Calculated properties

In4GaP4As (space group Cm), neutral As-on-P antisite (site 1 of 4), 30-atom cell, from the pure elements / DFT (PBE) / formation energy 0.06 eV
BBrN₂Sr₂ (space group R3̄m), S replacing Br (S_Br), 1/4 substitution / DFT (r2SCAN) / net spin moment of the cell 1 μB / largest spin moment on one atom 0.195 μB
anatase titanium(IV) oxide, (100) surface plane, 7.6 Å thick film / hybrid DFT (HSE06) / theoretical band gap 3.90 eV; vs measured: bulk TiO2 (anatase, I41/amd): band gap 3.2 eV (bulk value)
NaPSn (space group P6₃mc), (112̄0) surface plane, 9.8 Å thick film / DFT (PBEsol) (remark: doubtful: it includes the strain energy of another functional's geometry) / surface energy 0.69 J/m2
MoNb₂S₈W (space group Pmm2), Bi replacing Nb (Bi_Nb) (site 1 of 2), 25% Bi doping / GFN1-xTB (tight binding) (remark: doubtful: it relaxed to a cell whose proportions differ from the given one's by over 8%) / density of states within about 0.4 eV of the Fermi level 0.648 states/eV per atom
MoSeTe (space group P3m1), neutral Se vacancy (site 1 of 4), 36-atom cell, from the pure elements / SevenNet-0 (machine-learned potential) (remark: doubtful: it includes the strain energy of another functional's geometry) / formation energy 2.69 eV
N₅Nb₃Ta₂ (space group C2), (100) surface plane, 5.2 Å thick film / TPSS / electron affinity 3.09 eV
Al₂GaInO₆ (space group R3), neutral missing Ga atom (v_Ga), calculated in a cell of 40 atoms / DFT (r2SCAN) / net spin moment of the cell 3 μB / largest spin moment on one atom 0.582 μB
InAlO3 (space group P63/mmc), (10-10) surface, 5.6 Å film / DFT (PBEsol) / surface energy 0.94 J/m2
GeSi₆Sn (space group Cm) / optB86b-vdW / volume 22.3 Å³/atom
ThOS (thorium oxide sulfide) (space group P4/nmm) / DFT (PBEsol) / volume 17.3 Å³/atom; vs measured: volume 17.62 Å³/atom (100 K, diffraction)
HfS₃Sn (space group Pnma), (010) surface plane, 5.5 Å thick film / DFT (PBEsol) / ionization energy 5.80 eV
Ge₂O₆Sn (space group C2/c), (001) surface plane, 5.3 Å thick film / DFT (r2SCAN) / electron affinity 5.51 eV
SSeW (space group Cm), two-dimensional (2D) nanosheet, 1L / DFT (LDA) / ionization energy 5.64 eV
Ta3Ga2 (space group P4/mbm) / DFT (r2SCAN) / density of states within about 0.4 eV of the Fermi level 0.317 states/eV per atom
Hf₂NbO₈W (space group Pm) / DFT (LDA) / volume 11.7 Å³/atom